DFT results

cubic cesium chloride (space group Pm3̄m) was studied in PBE+D4, where its E_form equals -2.10 eV/atom. In the lab, CsCl (Pm-3m) shows a formation enthalpy of -442.9 kJ/mol (compiled standard enthalpy).
Within DFT-r2SCAN, rhombohedral LuScNi₂Sb₂ (lutetium scandium nickel antimonide) (space group R3m) is found to have a lattice constant a of 4.355 angstrom and a unit-cell parameter c of 21.36 angstrom.
the (112̄0) trigonal Ga₂NP surface (space group P3m1) (3.5 Å slab) was studied in DFT-PBEsol, where its EA equals 3.25 eV.
Within DFT-PBE, monoclinic Ge₃SnSi₂N₈ (space group Pm) is found to have a mean interatomic distance between silicon and its 4 nearest neighbouring atoms of 1.783 angstrom and a mean interatomic distance between tin and its 4 nearest neighbouring atoms of 1.987 angstrom.